DFT results

DFT-r2SCAN run on magnesium metasilicate in R32, rhombohedral finished: volume = 8.6 Å³/atom; vs observed: MgSiO3 (Pbca): volume 10.40 Å³/atom (diffraction)